Simulation summary

## TaSe3 [P21/m]
r2SCAN+D3(BJ) results
atomic volume: 21.8 Å3/atom

## VTaCSe<sub>2</sub> [P3m1]
rVV10 results
atomic volume: 16.7 Å3/atom

## corundum-type V2O3 [R-3c]
GGA-PBEsol results
remark: doubtful
atomic volume: 9.4 Å3/atom
measured: volume 9.86 Å³/atom (diffraction)

## CaCu<sub>3</sub>SiGe<sub>3</sub>O<sub>12</sub> [R-3]
r2SCAN+rVV10 results
atomic volume: 9.1 Å3/atom